When Bi2S2ICl (Pmm2, orthorhombic) is calculated with r2SCAN+D4, the mean atomic volume is 32 Å^3/atom.
We ran r2SCAN meta-GGA on TbNi4Cu (Cmmm, orthorhombic) and found that its mean atomic volume is 13 Å^3/atom.
We ran r2SCAN meta-GGA on Ca3Au2Bi2 (Cmmm) and found that its mean atomic volume is 27 Å^3/atom.
We ran r2SCAN meta-GGA on LaYO2(O2) (P21/m, monoclinic) and found that its mean atomic volume is 14 Å^3/atom.
We ran GGA-PBEsol on Hf2InC MAX phase (P63/mmc, hexagonal) and found that its mean atomic volume is 17 Å^3/atom.
We ran r2SCAN meta-GGA on Hf24SnSi15 (Imm2) and found that its mean atomic volume is 18 Å^3/atom.
When KAg6Se4 (I4/mmm, tetragonal) is calculated with r2SCAN meta-GGA, the mean atomic volume is 23 Å^3/atom.
As measured, NaNbO3 (Pbcm) has a volume of 11.88 Å³/atom (diffraction). When NaNbO3 (Pnma, orthorhombic) is calculated with r2SCAN meta-GGA, the mean atomic volume is 13 Å^3/atom.
We ran r2SCAN+rVV10 on Mg2HfIn3 (Cmmm, orthorhombic) and found that its mean atomic volume is 21 Å^3/atom.
We ran r2SCANh on CaZrN2 (R-3m, rhombohedral) and found that its mean atomic volume is 13 Å^3/atom.
We ran r2SCAN meta-GGA on Co4RuGa (C2/m, monoclinic) and found that its mean atomic volume is 12 Å^3/atom.
Experimentally, MgSc2S4 (Fd-3m) has a volume of 21.43 Å³/atom (diffraction). We ran r2SCAN meta-GGA on MgSc2S4 (Fd-3m, cubic) and found that its mean atomic volume is 22 Å^3/atom.